{"formula": "orthorhombic BaGe", "sg": "No. 63", "case": "under uniaxial strain of +2% in the [001] direction, other dimensions fixed", "xc": "PBE", "calculated band gap [eV]": 0.00}
{"formula": "In5PAs4", "sg": "Cm", "case": "-1.5% biaxial strain in the (001) plane", "xc": "HSEsol", "calculated band gap [eV]": 0.49}
{"formula": "monoclinic GaAlO3", "sg": "No. 8", "measured": "GaAlO3 (alloy, R-3c): band gap = 6.45 eV (film, XPS energy-loss onset)", "xc": "HSE06@PBE", "calculated band gap [eV]": 5.06}
{"formula": "rhombohedral Cr2FeCoO6", "sg": "No. 146", "xc": "PBEsol", "calculated band gap [eV]": 0.00}